DFT results

## CaNi2Ga5 (Immm)
DFT (r2SCAN) results
number of electrons in occupied 3d states per Ni atom: 8.9
occupied Ni 3d band centre relative to EF: -2.19 eV
number of electrons in occupied 4s states per Ga atom: 1.1
occupied Ga 4s band centre relative to EF: -6.53 eV
number of electrons in occupied 4p states per Ga atom: 2.3
occupied Ga 4p band centre relative to EF: -3.68 eV

## Cs3Nb2OCl10 (I4/mmm, no. 139)
r2SCAN+rVV10 results
energy above hull (E_hull): 4 meV atom⁻¹
cohesive energy Ec: 4.08 eV atom⁻¹
mass density: 3.27 g cm⁻³

## Y2Pt4Ga3 (Cmce)
DFT (r2SCAN) results
volume-specific absorption cross-section σ_abs/V of a small sphere in H₂O (400–700 nm): 18 μm²/μm³
volume-specific absorption cross-section σ_abs/V of a small sphere in H₂O (700–1350 nm): 5.6 μm²/μm³

## BaSc2Sb2O (P4/mmm, no. 123)
r2SCAN+rVV10 results
heat of formation: -1.94 eV atom⁻¹

## Rb2BaInSb2 (Pmc2_1, no. 26)
r2SCAN+rVV10 results
electric field gradient (EFG) Vzz at barium nuclei: 11.6 ×10²¹ V/m²
Ba quadrupolar asymmetry parameter ηQ: 0.15
magnitude of the Ba quadrupole coupling constant: 66.1 MHz
highest Ba NQR frequency: 33.2 MHz
electric field gradient (EFG) Vzz at indium nuclei: 4.90 ×10²¹ V/m²
In quadrupolar asymmetry parameter ηQ: 0.77

## Ni3Rh13 (Amm2, no. 38)
DFT (r2SCAN) results
maximum spin moment within an atomic sphere: 0.96 μ_B

## CaYIn (P3m1, no. 156)
DFT (r2SCAN) results
remark: metallic, and in good metals electrons carry most of the heat
Pugh's ductility index (B/G): 1.43
speed of longitudinal sound waves: 4.30 km/s
shear-wave speed cs: 2.59 km/s
average sound velocity: 2.86 km/s
Debye characteristic temperature: 276 K
minimum phonon thermal conductivity: 0.55 W m⁻¹ K⁻¹

## RbNa2GaO3 (Cmcm, no. 63)
DFT (r2SCAN) results
mean Bader atomic volume of rubidium: 24.3 Å³
mean Bader atomic volume of sodium: 8.7 Å³
mean Bader atomic volume of gallium: 8.9 Å³
mean Bader atomic volume of oxygen: 18.0 Å³

## CaMg15In4 (P4/mmm, no. 123)
DFT (r2SCAN) results
mean atomic volume: 23.1 Å^3/atom

## Ba3Au2Ga4 (C2/m, no. 12)
DFT (r2SCAN) results
mean atomic volume: 28.7 Å^3/atom

## Td-molybdenum ditelluride
r2SCAN+rVV10 results
heat of formation: -0.29 eV atom⁻¹
measured: MoTe2 (P21/m): formation enthalpy = -84 kJ/mol (powder, 298.15 K, quoted from O'Hare and Hope)

## calcium triphosphide (C2/m, no. 12)
r2SCAN shifted to the HSE06 gap results
computed onset–gap separation (E_onset − E_gap): 0.30 eV
direct optical absorption onset E_onset at 10 μm⁻¹: 2.26 eV
direct contribution to the absorption coefficient at 589 nm: 8.6 per μm
ideal solar cell efficiency for a 0.5 μm thick absorber with direct absorption only: 15.4 %